DFT results

When WSeTe (P6̄m2, #187) is calculated with DFT-LDA, the computed band gap is 0.61 eV.
When WVO4 (Cmmm) is calculated with HSE, the computed band gap is 0.00 eV.
We ran DFT-LDA on LuOF (R3̄m, #166) and found that its computed band gap is 5.13 eV.
When SbO₂F (P4/mmm, #123) is calculated with r²SCAN, the computed band gap is 0.00 eV.
We ran GGA-PBEsol on the iron nickel boride Fe₂NiB (I4̄, #82) ((001)-plane biaxial strain: +1.5%, cell clamped out of plane) and found that its computed band gap is 0.00 eV.
When the lithium calcium aluminum fluoride LiCaAlF₆ (P312, #149) is calculated with HSE06@PBE, the computed band gap is 10.14 eV. In the lab, LiCaAlF6 (P-31c) shows an optical gap of 11.07 eV (VUV absorption edge at 112 nm).
When NiAl₃ intermetallic (R3̄m, #166) is calculated with WC, the computed band gap is 0.00 eV. In the lab, NiAl3 (Pnma) shows a band gap of 0 eV (metallic, no gap).
We ran r²SCAN+D3(BJ) on Hg₃S₂Te (C2, #5) (P1-ordered, unlike-pair fraction 13%) and found that its computed band gap is 0.64 eV.
We ran HSE06@PBE on alpha-quartz GeO₂ and found that its computed band gap is 5.26 eV. Experimentally, it has a band gap of 6.6 eV (hexagonal, quartz type).
When the yttrium scandium nitride YScN₂ (P3̄m1, #164) is calculated with PW91, the computed band gap is 0.00 eV.
When CuVSe2 (R-3m) (on the lattice of NaVSe2) is calculated with GGA-PBEsol, the computed band gap is 0.00 eV.
When the gallium aluminum nitride GaAlN₂ (P3m1, #156) is calculated with HSE06@PBE, the computed band gap is 4.22 eV.